Q: What does r2SCAN+rVV10 give for CaSc2Se4 in P2/m, no. 10?
A: The volume per atom is 25.1 A^3/atom.

Task: estimate the DFT (r2SCAN) result for Li4RhAu6Si6 in Im-3m, no. 229.
Answer: volume per atom 15.5 A^3/atom

Task: estimate the hybrid DFT (HSE06) result for Sc5Pt2Au3PbSn2Bi2 in Imm2.
Answer: volume per atom 22.8 A^3/atom

Task: estimate the r2SCAN+rVV10 result for TlAl2As3 in Cmc21, no. 36.
Answer: volume per atom 24.8 A^3/atom

Q: What does DFT (r2SCAN) give for TmHO in P-43m, no. 215?
A: The volume per atom is 12.1 A^3/atom.

Q: What does DFT (r2SCAN) give for cubic double perovskite Ba2ScTaO6?
A: The volume per atom is 14.0 A^3/atom.

Task: estimate the DFT (r2SCAN) result for HfTaP2 in Imm2.
Answer: volume per atom 16.9 A^3/atom

Q: What does r2SCAN+rVV10 give for Zn2AuInTe4 in Pc, no. 7?
A: The volume per atom is 30.3 A^3/atom.

Q: What does DFT (r2SCAN) give for LiY2MgZrN4 in R3m?
A: The volume per atom is 12.5 A^3/atom.

Q: What does DFT (r2SCAN) give for Li5NbO5 in C2/m, no. 12?
A: The volume per atom is 9.7 A^3/atom.

Q: What does DFT (r2SCAN) give for RbBiO2 in C2/c, no. 15?
A: The volume per atom is 21.4 A^3/atom.

Task: estimate the DFT (r2SCAN) result for MnFeCoNiB4 in Pmm2, no. 25.
Answer: volume per atom 8.0 A^3/atom

Task: estimate the r2SCAN+rVV10 result for Ni3GaTe2 in P63/mmc, no. 194.
Answer: volume per atom 18.1 A^3/atom

Q: What does r2SCAN+rVV10 give for CuHg2AlTe4 in Pmn21, no. 31?
A: The volume per atom is 30.6 A^3/atom.

Q: What does DFT (r2SCAN) give for rocksalt tin arsenide in Fm-3m, no. 225?
A: The volume per atom is 23.8 A^3/atom.

Q: What does DFT (r2SCAN) give for thortveitite (Sc2Si2O7) in C2/m?
A: The volume per atom is 11.5 A^3/atom.
Experimentally, it has a volume of 11.47 Å³/atom (diffraction).

Task: estimate the DFT (r2SCAN) result for LaCuTe2 in I-42d, no. 122.
Answer: volume per atom 28.6 A^3/atom

Q: What does r2SCAN+rVV10 give for HgW2Se4 in P-3m1, no. 164?
A: The volume per atom is 21.8 A^3/atom.

Q: What does r2SCAN+D4 give for mercury selenide (HgSe) in Cmcm, no. 63?
A: The volume per atom is 29.7 A^3/atom.
In experiments on HgSe (F-43m), the volume is 28.15 Å³/atom (diffraction).

Q: What does DFT (r2SCAN) give for RaIn4Se7 in Pc, no. 7?
A: The volume per atom is 31.4 A^3/atom.

Task: estimate the r2SCAN+rVV10 result for KNbTe2 in P63/mmc, no. 194.
Answer: volume per atom 27.9 A^3/atom

Task: estimate the DFT (r2SCAN) result for HfTaB2N in R3m, no. 160.
Answer: volume per atom 10.1 A^3/atom

Task: estimate the DFT (r2SCAN) result for orthorhombic dicobalt phosphide.
Answer: volume per atom 10.6 A^3/atom
In the lab, it shows a volume of 10.92 Å³/atom (diffraction).

Task: estimate the DFT (r2SCAN) result for BaLa2Sc2Ru2As2O5 in I4/mmm.
Answer: volume per atom 16.0 A^3/atom

Q: What does DFT (r2SCAN) give for LaMn2NTe2 in Imm2?
A: The volume per atom is 25.3 A^3/atom.

Q: What does r2SCAN+U give for KRuO3 in Pm-3m, no. 221?
A: The volume per atom is 11.8 A^3/atom.

Q: What does DFT (r2SCAN) give for CrSi2O5 in Pnma, no. 62?
A: The volume per atom is 17.5 A^3/atom.

Q: What does rev-vdW-DF2 give for CaC2-type barium peroxide?
A: The volume per atom is 16.5 A^3/atom.
Experimentally, it has a volume of 16.33 Å³/atom (diffraction).

Task: estimate the hybrid DFT (HSE06) result for ordered Mg0.5Zn0.5S in Pna21, no. 33.
Answer: volume per atom 21.3 A^3/atom

Task: estimate the r2SCAN+rVV10 result for Mg5Zn2Se7 in P3m1.
Answer: volume per atom 21.2 A^3/atom

Q: What does DFT (r2SCAN) give for CaPb2TeO6 in P-3?
A: The volume per atom is 19.3 A^3/atom.

Q: What does DFT (r2SCAN) give for HfTi3N5 in Cm, no. 8?
A: The volume per atom is 11.0 A^3/atom.